Simulation summary

[B3LYP] cubic elemental rubidium [Im-3m]: average volume per atom = 95 Å³/atom [expt.: volume 88.70 Å³/atom (90 K, diffraction)]
[optB88-vdW] orthorhombic iron disilicide: average volume per atom = 13 Å³/atom [expt.: volume 12.54 Å³/atom (diffraction)]